DFT results

When silver(III) oxide (Fdd2, #43) (-1.5% uniaxial strain along [001]) is calculated with AM05, the average volume per atom is 12 Å³ per atom. Experimentally, unstrained Ag2O3 (Fdd2) has a volume of 12.36 Å³/atom (diffraction).
We ran r²SCAN+D3(BJ) on Sr2Ca2Mg2Sb2AsP (Cm) and found that its average volume per atom is 28 Å³ per atom.
We ran rMS-RPBEl on Al$_{2}$NP (Pmn2$_{1}$, #31) (+1.5% biaxial strain in the (001) plane) and found that its average volume per atom is 15 Å³ per atom.
We ran PBEsol on Cu$_{7}$Co (Fm-3m, #225) (remark: not the ground state) and found that its average volume per atom is 11 Å³ per atom.
We ran r2SCAN on Al3PAsSb (Cm) and found that its average volume per atom is 24 Å³ per atom.
We ran HSE06 on Pb$_{2}$Sn$_{2}$SeTe$_{3}$ (R3m, #160) (+1% biaxial strain in the (0001) plane) and found that its average volume per atom is 32 Å³ per atom.
We ran rev-vdW-DF2 on WRh$_{7}$ (Fm-3m, #225) and found that its average volume per atom is 14 Å³ per atom.
We ran HISS on TiHfCN (I-4m2, #119) and found that its average volume per atom is 11 Å³ per atom.
When HfSnGe$_{2}$O$_{8}$ (Cm, #8) is calculated with SevenNet-0+D3(BJ) (machine-learned potential), the average volume per atom is 12 Å³ per atom.
We ran LDA on Cd$_{2}$Zn$_{3}$S$_{2}$Te$_{3}$ (R3m, #160) and found that its average volume per atom is 25 Å³ per atom.
We ran r2SCAN on Cu$_{2}$InBSe$_{4}$ (I-4, #82) and found that its average volume per atom is 21 Å³ per atom.
We ran PET-OMAD-S (machine-learned potential) on BeSiBiSb (Cc, #9) and found that its average volume per atom is 25 Å³ per atom.
When Ta4Nb (R-3m) is calculated with MACE-MPA-0 (machine-learned potential), the average volume per atom is 18 Å³ per atom.
We ran HSE06 on In2NBi (P4/nmm) and found that its average volume per atom is 22 Å³ per atom.
When Pt$_{4}$GaSi (P4/mmm, #123) is calculated with MACE-MPA-0 (machine-learned potential), the average volume per atom is 16 Å³ per atom.
When Mn$_{2}$CoGe (F-43m, #216) (-1.5% uniaxial strain along [001]) is calculated with CHGNet 0.3.0 (machine-learned potential), the average volume per atom is 12 Å³ per atom.
When Li$_{2}$NbPO$_{6}$ (R-3, #148) is calculated with PBEsol, the average volume per atom is 9 Å³ per atom.
We ran PET-OMAD-S+D3(BJ) (machine-learned potential) on LiYC (F-43m, #216) and found that its average volume per atom is 14 Å³ per atom.
When ZrNi$_{2}$Zn$_{3}$ (P6/mmm, #191) is calculated with PBEsol, the average volume per atom is 14 Å³ per atom.
When Lu2AuO2 (I4/mmm) is calculated with MACE-MPA-0 (machine-learned potential) (remark: doubtful: it relaxed to a cell whose proportions differ from the given one's by over 8%), the average volume per atom is 17 Å³ per atom.
We ran LDA on thallium tantalum selenide (I-43m, #217) and found that its average volume per atom is 29 Å³ per atom.
We ran r2SCAN on Sc$_{2}$O$_{2}$Se (P-3m1, #164) (-2% uniaxial strain along [0001]) and found that its average volume per atom is 14 Å³ per atom.
When rhombohedral bismuth telluride (R-3m, #166) (+3% uniaxial strain along [11-20]) is calculated with SCAN+rVV10, the average volume per atom is 35 Å³ per atom. As measured, unstrained Bi2Te3 (R-3m) has a volume of 33.95 Å³/atom (diffraction).
When TlSe-type In$_{0.5}$Ga$_{0.5}$Te (at 2 GPa) is calculated with MACE-MPA-0 (machine-learned potential), the average volume per atom is 29 Å³ per atom.
We ran HSE06+D3(BJ) on Pt$_{3}$STe$_{5}$ (R3, #146) and found that its average volume per atom is 22 Å³ per atom.
We ran CHGNet 0.3.0 (machine-learned potential) on ordered In$_{0.2}$Ga$_{0.8}$Sb (R3m, #160) and found that its average volume per atom is 31 Å³ per atom.
We ran HSE06 on BaScAu$_{2}$ (P4/mmm, #123) and found that its average volume per atom is 25 Å³ per atom.
We ran LDA on BaBeSiO$_{4}$ (Cm, #8) and found that its average volume per atom is 13 Å³ per atom.
When NaBeP (P-6m2, #187) is calculated with PBEsol, the average volume per atom is 17 Å³ per atom.
We ran HSE06 on ZnTe (P3m1) and found that its average volume per atom is 29 Å³ per atom. In the lab, ZnTe (F-43m) shows a volume of 28.22 Å³/atom (diffraction).
We ran PET-OMat-S (machine-learned potential) on ordered In$_{0.25}$Ga$_{0.75}$N (Pmm2, #25) and found that its average volume per atom is 13 Å³ per atom.
We ran r2SCAN on TiNbMoCo (F-43m, #216) and found that its average volume per atom is 15 Å³ per atom.